At the r²SCAN level, Mg2Si5O12 [Ima2] shows a V/N of 14.4 Å^3/atom.
At the r2SCAN+rVV10 level, ScGeTe [P4/nmm] shows a V/N of 21.9 Å^3/atom.
At the r2SCAN+rVV10 level, Ba4Bi2Cd2O10(O2) [Amm2] shows a V/N of 15.7 Å^3/atom.
According to r²SCAN, BeAl2SiO6 [P-1] has a V/N of 8.6 Å^3/atom.
According to r2SCANh, CdMnIn4O8 [F-43m] has a V/N of 13.4 Å^3/atom.
According to r²SCAN, Cu6AlSi [P-6m2] has a V/N of 11.8 Å^3/atom.
At the r2SCAN+rVV10 level, InGaSe3 [P61] shows a V/N of 26.6 Å^3/atom.
According to r²SCAN, Zr3O4 [P-4m2] has a V/N of 11.8 Å^3/atom.
At the HSE06 level, BeGeAs2 [I-42d] shows a V/N of 19.7 Å^3/atom.
At the r²SCAN level, AlSn2F7 [C2/m] shows a V/N of 15.6 Å^3/atom.
At the PBEsol level, Nd2MgO3 [Immm] shows a V/N of 14.2 Å^3/atom.
At the r2SCAN+rVV10 level, BaHfSe3 [P63/mmc] shows a V/N of 28.0 Å^3/atom.
According to r²SCAN, Rb5AlO4 [P21/c] has a V/N of 21.8 Å^3/atom.
At the r2SCAN+rVV10 level, Sc3BO6 [Cmc21] shows a V/N of 10.0 Å^3/atom.
According to r2SCAN+rVV10, Li24B3As3(PO4)8 [P321] has a V/N of 10.9 Å^3/atom.
At the r²SCAN level, Zr3Nb2MoC6 [R3m] shows a V/N of 11.9 Å^3/atom.
At the HSE06 level, Mn3NbO8 [P2] shows a V/N of 9.9 Å^3/atom.
At the optB86b-vdW level, Ba8CuZnGa2N8 [P-1] shows a V/N of 22.0 Å^3/atom.
At the r2SCAN+rVV10 level, HgGe4Te5 [P3m1] shows a V/N of 28.2 Å^3/atom.
According to rev-vdW-DF2, Ba3O2 [P4/nmm] has a V/N of 26.9 Å^3/atom.
At the r²SCAN level, BaC6Te [R3c] shows a V/N of 20.0 Å^3/atom.
At the r2SCAN+rVV10 level, MgInSbTe [R3m] shows a V/N of 34.3 Å^3/atom.
At the r²SCAN level, Hf5Si3 [P63/mcm] shows a V/N of 18.3 Å^3/atom.
At the r2SCAN+U level, Ra2U2O7 [Fd-3m] shows a V/N of 18.0 Å^3/atom.
At the HSE06 level, CuHgAlTe3 [P2221] shows a V/N of 30.1 Å^3/atom.
At the PBEsol level, Sn2SbAs [R-3m] shows a V/N of 25.7 Å^3/atom.
According to r2SCAN+U, P2-type sodium cobalt oxide has a V/N of 9.3 Å^3/atom.
At the r²SCAN level, Y2Zr3O9 [P-1] shows a V/N of 12.5 Å^3/atom.
At the r2SCANh level, KNaNb2O4F4 [Pnma] shows a V/N of 14.2 Å^3/atom.
At the r²SCAN level, FeSnSb [P4/mbm] shows a V/N of 20.1 Å^3/atom.
At the r²SCAN level, CsPbH3 [R3m] shows a V/N of 23.3 Å^3/atom.
At the r2SCAN+U level, ferberite (iron(II) tungstate) shows a V/N of 11.3 Å^3/atom. In experiments on FeWO4 (P2/c), the volume is 11.66 Å³/atom (diffraction).